First-principles data

HfTa5C3Ge3 (P3m1) / DFT (r2SCAN) / crystallographic density Dx 10.73 g/cm^3 / ⟨dNN⟩ 2.237 angstrom / cell parameter a 3.220 angstrom / c-axis lattice parameter 23.04 angstrom / ⟨d⟩ from the Hf site to its 10 NNs 3.065 angstrom
La1 O4 Y2 (No. 63), +0.75% (001) biaxial strain / hybrid DFT (HSE06) / computed band-gap energy 0.00 eV
Br2 Cl1 Ti1 (No. 38) / PBEsol+DMFT / largest local d moment surviving at long times in the paramagnet 0.536 Bohr magnetons / max. instantaneous d moment 1.438 Bohr magnetons / mass enhancement m*/m 1.652
Ca1 In5 O8 (No. 216) / DFT (r2SCAN) / electronic DOS in a window of about ±0.4 eV centered on the Fermi energy 0.087 states/eV per atom
Cd2Pb3S3Se2 (R-3m) / hybrid DFT (HSE06) / computed smallest valence-to-conduction band gap at the same k-point 1.301 eV
Ga8N3As4Sb (P3m1) / MACE-MPA-0 (machine-learned potential) / single-crystal elastic constant C44 26.76 GPa / ν (Hill average) 0.348 / longitudinal wave speed cL in a polycrystal 4.234 km/s / aggregate shear-wave velocity VS 2.043 km/s / θD from the mean sound velocity 253.9 K
Pb3SnMgTe5 (R3m), -2% uniaxial strain along [11-20] / N12-SX / computed band-gap energy 0.76 eV
Ta2Cr (I4/mmm) / DFT (r2SCAN) / electronic DOS in a window of about ±0.2 eV centered on the Fermi energy 1.118 states/eV per atom / Fermi-surface average of vF 3.808 10⁵ m/s / Voigt–Reuss–Hill shear modulus 35.60 GPa / Young's modulus (Voigt–Reuss–Hill average) 101.3 GPa / single-crystal elastic constant C11 343.4 GPa / single-crystal elastic constant C12 152.4 GPa
Ir5 Mo1 Ru1 Ta1 (No. 25) / DFT (r2SCAN) / electronic DOS in a window of about ±0.2 eV centered on the Fermi energy 0.437 states/eV per atom
Pb3 Se4 Zn1 (No. 166) / GFN1-xTB (tight binding) / single-crystal elastic constant C44 21.16 GPa / ν (Hill average) 0.387 / longitudinal wave speed cL in a polycrystal 3.469 km/s / aggregate shear-wave velocity VS 1.488 km/s / θD from the mean sound velocity 171.4 K
Mn1 Pt9 Zr2 (No. 123) / DFT-PBEsol / electronic DOS in a window of about ±0.4 eV centered on the Fermi energy 0.526 states/eV per atom / electron spin polarization in an energy window around EF 21.95 % / Voigt–Reuss–Hill shear modulus 104.7 GPa / Young's modulus (Voigt–Reuss–Hill average) 275.2 GPa / single-crystal elastic constant C11 345.9 GPa / single-crystal elastic constant C12 197.2 GPa
LiMgBN2 (I-4m2) / DFT-PBEsol / θD from the mean sound velocity 517.8 K
Ge1 O3 Sn2 (No. 15) / hybrid DFT (HSE06) / computed band-gap energy 0.00 eV
nickel monoaluminide (No. 59) / SevenNet-0 (machine-learned potential) / mean atomic volume 12.1 Å³ per atom [experiment: NiAl (Pm-3m): volume = 11.96 Å³/atom (diffraction)]
BaSn2Te3 (P-3m1) / DFT (LDA) (remark: doubtful: it includes the strain energy of another functional's geometry) / formation energy from the elements -0.70 eV/atom
CdSnSeTe, sheet, +2% biaxial strain in its plane / MS2 / computed smallest valence-to-conduction band gap at the same k-point 0.662 eV
CuAu-type InGaP2 / DFT-PBEsol / mean atomic volume 22.6 Å³ per atom
Al1 Mn5 Si2 (No. 139), constrained to the Mn5Ga2Al lattice / DFT-PBEsol / electronic DOS in a window of about ±0.2 eV centered on the Fermi energy 0.642 states/eV per atom / electron spin polarization in an energy window around EF -16.98 % / largest local spin magnetic moment μ_spin 1.727 Bohr magnetons / E_MCA (positive: easy axis, negative: easy plane) 0.132 meV atom⁻¹ / magnetocrystalline anisotropy energy density (positive for an easy axis) 1.732 MJ/m³ / orbital part of the moment on the most strongly magnetic element 0.021 Bohr magnetons
Bi1 F6 Mn1 (No. 148), constrained to the BiRuF6 lattice / PBEsol+DMFT / computed band-gap energy 2.10 eV
Fe1 Si2 Ti1 (No. 225), constrained to the MnFeSi2 lattice / PBEsol+SOC / electronic DOS in a window of about ±0.2 eV centered on the Fermi energy 0.852 states/eV per atom / largest local spin magnetic moment μ_spin 1.003 Bohr magnetons / maximum magnitude of the site-projected orbital moment 0.009 Bohr magnetons
Hf6Ga2C (P4/mmm) / DFT (LDA) / electronic DOS in a window of about ±0.2 eV centered on the Fermi energy 0.761 states/eV per atom
As1 Te1 Y1 (No. 62), strained +1.5% in shear between [001] and [100] / TASK (remark: doubtful: the cells may differ in a second way, such as a distortion that only some of them made, so their differences needn't come from the stated change) / R(589 nm) 40.23 % / refractive index at 589 nm 3.986 / extinction coefficient at 589 nm 1.348 / refractive index at 193 nm 1.637 / extinction coefficient at 193 nm 2.287
TlFeSe2 (C2/m), -1% uniaxial strain along [010] / DFT (r2SCAN) (remark: not the ground state; doubtful) / longest Tl–X distance (X = first-shell neighbor) 3.432 angstrom / mean transverse normal strain 0.319 %
O6 Sc1 Y3 (No. 146), uniaxial strain ε = -0.8% along [0001] / DFT-PBEsol / mean atomic volume 13.4 Å³ per atom